DFT results

Crystal; Space group; Case; Theory; Remark; Result; lab value
MnC4N6; P42/mnm; -; PBEsol+SOC; not the ground state; "largest on-site spin moment 4.436 Bohr magnetons; magnitude of the largest atomic orbital magnetic moment 0.001 Bohr magnetons"; MnC4N6 (Pnnm): ordered moment 4.61 μB (for Mn, neutron powder diffraction)
Ni₅Si; Cmmm; neutral vacancy on the Ni sublattice (site 2 of 3), 36-atom cell; HSEsol; -; largest on-site spin moment 0.801 Bohr magnetons; -
SrCaZnPAs; Cmc21; neutral Zn-on-P antisite, 30-atom cell; BEEF-vdW; doubtful: the result may have an error that comes from the set-up or the analysis; largest on-site spin moment 0.115 Bohr magnetons; -
β-Si₃N₄; -; Si-site Nb, 1 in 18; r2SCAN; doubtful: differences from other cells or methods may come from unequal k-meshes, smearings or other settings; largest on-site spin moment 0.459 Bohr magnetons; -